| formula | space group | case | measured | functional | remark | result |
|---|---|---|---|---|---|---|
| Ti₃ReS₈ | No. 187 | P = 0.5 GPa | - | GFN1-xTB (tight binding) | doubtful: it relaxed to a cell whose proportions differ from the given one's by over 8% | volume 16.8 Å3/atom |
| δ-TiH₂ | No. 225 | - | a = 4.46 Å (face-centered cubic, hydrogen-rich phase, composition presumed TiH2), density = 3.752 g/cm³ (fcc) | DFT (PBE) | - | a-axis lattice constant 4.423 Å; mass density 3.830 g cm⁻³; nearest-neighbor distance averaged over all atoms 1.915 Å |
| ordered InAs₀.₆Sb₀.₄ | No. 160 | - | - | MACE-MPA-0+D3(BJ) (machine-learned potential) | without LO-TO splitting | highest Γ-point phonon frequency 213 cm⁻¹ |
| TiTa₂NbO₈ | No. 12 | in the TiV₂NbO₈ lattice | - | DFT (PBE) | - | electronic density of states near the Fermi level (within about 0.4 eV) 0.539 states/eV per atom |
| α-Sn | - | - | volume = 34.19 Å³/atom (diffraction) | AM05 | - | volume 35.3 Å3/atom |
| Cu7Al2Ga2 | P-6m2 | - | - | DFT (PBEsol) | doubtful: it includes the strain energy of another functional's geometry | formation enthalpy -0.11 eV/atom |
| rock-salt InP | Fm-3m | on the lattice of InAs | - | DFT (PBEsol) | - | electronic density of states near the Fermi level (within about 0.2 eV) 0.609 states/eV per atom; mean carrier speed at the Fermi energy 6.956 10⁵ m/s |
| Ta₃VN₄O₄ | No. 8 | uniaxial strain ε = +1.5% along [010] | - | DFT (r2SCAN) | - | volume 13.1 Å3/atom |
| LiAgBi2O6 | R32 | - | - | DFT (PBEsol) | - | volume 13.0 Å3/atom |
| TiTe₂ | - | 2D sheet | - | DFT (PBE) | - | vacuum work function 4.84 eV |
| 4H-SnS₂ | - | - | band gap = 2.22 eV (4-layer polytype, optical absorption) | hybrid DFT (HSE06) | - | theoretical E_gap 1.96 eV |
| InB₇P₅As₃ | No. 8 | - | - | PET-OMAD-S (machine-learned potential) | - | Θ_D (elastic) 634.5 K |
| Cs₂PbPBr | No. 65 | - | - | DFT (r2SCAN) | - | volume 43.6 Å3/atom |
| LiInO2 | I41/amd | +1.2% biaxial strain in the (100) plane | - | DFT (PBEsol) | without LO-TO splitting | highest Γ-point phonon frequency 570 cm⁻¹ |
| BeGeBi2 | P3m1 | - | - | DFT (PBEsol) | - | mass density 7.539 g cm⁻³; nearest-neighbor distance averaged over all atoms 2.580 Å; a-axis lattice constant 4.260 Å; unit-cell parameter c 7.003 Å; ⟨d_NN⟩ (Bi site, 4-fold coordination) 2.638 Å |
| Co | Fm-3m | - | saturation moment per atom = 1.7 μB (fcc, approximate value) | RPBE | - | magnetization M 1.68 Bohr magnetons per atom |
| PbGeSi₁₄ | No. 111 | - | - | AM05 | - | theoretical E_gap 0.00 eV |
| RbKZn₂F₆ | No. 123 | - | - | SevenNet-l3i5 (machine-learned potential) | - | volume 14.4 Å3/atom |
| ScNbS₄ | No. 10 | +1.5% (100) biaxial strain | - | PBE+D3(BJ) | - | a-axis lattice constant 5.520 Å; cell length b 3.540 Å; unit-cell parameter c 6.231 Å; mass density 3.629 g cm⁻³; nearest-neighbor distance averaged over all atoms 2.466 Å; smallest first-neighbour distance of scandium 2.539 Å |
| rocksalt TaC | No. 225 | [111] axis strained by -3%, remaining dimensions unchanged | - | DFT (PBEsol) | - | nearest-neighbor distance averaged over all atoms 2.199 Å; smallest first-neighbour distance of tantalum 2.199 Å; maximum first-shell bond length around tantalum 2.199 Å |
| Ce₂NbVO₈ | No. 82 | - | - | DFT (r2SCAN) | doubtful | electronic density of states near the Fermi level (within about 0.4 eV) 0.399 states/eV per atom; spin polarization near E_F 98.60 % |
| HfTa₂C₂Si | No. 156 | - | - | LAK | doubtful: it includes the strain energy of another functional's geometry | formation enthalpy -0.57 eV/atom |
| h-BN | - | +2% (0001) biaxial strain | - | DFT (PBE) | - | electron effective mass m* 0.51 m_e |
| ordered Si₀.₅Ge₀.₅ | No. 25 | +1.5% (001) biaxial strain | - | DFT (r2SCAN) | - | total energy per atom referenced to zero strain 4.882 meV/atom; ⟨σ_∥⟩ (tension positive) 2.318 GPa |
| B₂NP | No. 160 | - | - | DFT (r2SCAN) | doubtful: it includes the strain energy of another functional's geometry | formation enthalpy -0.34 eV/atom |
| wurtzite BeO | P63mc | +1.5% uniaxial strain along [0001] | unstrained BeO (P63mc): band gap = 10.5 eV | DFT (PBEsol) | - | theoretical E_gap 7.34 eV |
| ordered Si₀.₂₅Ge₁.₇₅Mo | No. 6 | ε_biax = +1% in the (001) plane, all other strains zero | - | DFT (PBEsol) | - | nearest-neighbor distance averaged over all atoms 2.580 Å; smallest first-neighbour distance of silicon 2.503 Å; maximum first-shell bond length around silicon 2.676 Å |
| PbZrTa2Se8 | Cm | - | - | hybrid DFT (HSE06) | - | theoretical direct band gap 1.074 eV |
| Ca₂LaGeP | No. 99 | - | - | WC | - | volume 31.6 Å3/atom |
| Sc₂PbTiO₆ | No. 123 | - | - | DFT (PBE) | - | mass density 5.683 g cm⁻³; nearest-neighbor distance averaged over all atoms 2.148 Å; a-axis lattice constant 3.953 Å; unit-cell parameter c 8.245 Å; ⟨d_NN⟩ (Ti site, 12-fold coordination) 2.617 Å |
| CaTi₂CrO₇ | No. 11 | - | - | DFT (r2SCAN) | - | magnetization M 0.18 Bohr magnetons per atom |
| L10 PtZn | - | P = 3 GPa | - | CHGNet 0.3.0 (machine-learned potential) | doubtful: it relaxed to a cell whose proportions differ from the given one's by over 8% | lowest optical phonon frequency at Γ (imaginary shown as negative) 107.8 cm⁻¹ |